NaSnAs (space group P63mc); HSE06+D3(BJ); theoretical band gap 0.6 eV [experiment: band gap 0.65 eV (powder, diffuse reflectance)]
scandium zinc aluminum oxide ScZnAlO4 (space group R3m); r2SCAN (remark: doubtful: two programs disagree under PBEsol); average lattice thermal conductivity at 300 K 18.35 W/(m·K); c-axis κ_lat at 300 K 11.36 W/(m·K)
anhydrous magnesium sulfate (space group I-4), +0.5% uniaxial strain along [001]; PET-OMat-S (machine-learned potential); volume 18 Å³/atom [experiment: unstrained MgSO4 (Pnma): volume 11.30 Å³/atom (4 K, diffraction)]
greenockite (cadmium(II) sulfide); PBEsol; minimum optical phonon frequency ω_min at the Γ point (imaginary modes negative) 41.83 cm^-1
wurtzite-derived Zn2SbN3 (space group Cmc21); PBEsol; theoretical Eg^dir 0.234 eV [experiment: Zn2SbN3 (alloy, P63mc): band gap 1.55 eV (film, 4.25 K, near-band-edge photoluminescence)]
CdLiPO4 (space group I-4); MACE-MPA-0+D3(BJ) (machine-learned potential); minimum optical phonon frequency ω_min at the Γ point (imaginary modes negative) 128.6 cm^-1
ordered BeS0.5Se0.5 (space group P-4m2), +2% biaxial strain in the (100) plane; PET-OMAD-S+D3(BJ) (machine-learned potential); average lattice thermal conductivity at 300 K 84.52 W/(m·K); lattice thermal conductivity perpendicular to the c axis at 300 K 94.85 W/(m·K); c-axis κ_lat at 300 K 63.86 W/(m·K); directionally averaged lattice thermal conductivity at 300 K without isotope scattering 114.9 W/(m·K)
Zn3Cd4S6Se (space group R3m); MACE-MPA-0 (machine-learned potential); volume 24 Å³/atom
BiBaO2I (space group I4mm), +4.5% shear strain between [100] and [001]; r2SCAN (remark: without LO-TO splitting); ω_max(Γ) 402 cm^-1
Sc2Rb2F4Br3Cl (space group I4mm), -3% biaxial strain in the (001) plane; r2SCAN; lattice constant a 5.574 Å; length of lattice vector c 18.30 Å; density ρ 3.575 g/cm3; mean NN distance 2.421 Å; shortest Sc nearest-neighbour distance 1.971 Å; distance from Sc to its farthest first-shell neighbor 1.973 Å
YAgSSe (space group Cmm2), +2.25% uniaxial strain along [010]; r2SCAN; volume 23 Å³/atom
strontium calcium ruthenium nitride Sr3Ca5Ru2N8 (space group P1); HSE06 (remark: doubtful); effective mass of electrons 1.31 m₀
LiLuZn intermetallic (space group P-62m); MS-B86bl; ΔEf -0.1 eV per atom
ScRbGeCl6 (space group P312), -0.75% biaxial strain in the (10-10) plane; DSH; theoretical band gap 6.3 eV
barium scandium oxide BaSc2O2 (space group I4/mmm); MACE-MPA-0 (machine-learned potential) (remark: without LO-TO splitting); ω_max(Γ) 491 cm^-1
LaTi2NiPd intermetallic (space group I4mm); HSE06; elastic stiffness constant C33 111.5 GPa; elastic stiffness constant C44 24.19 GPa; ν (Hill average) 0.365; longitudinal sound velocity vl (polycrystalline) 4.506 km/s; transverse acoustic velocity vT in polycrystalline form 2.080 km/s; ΘD (elastic) 259.3 K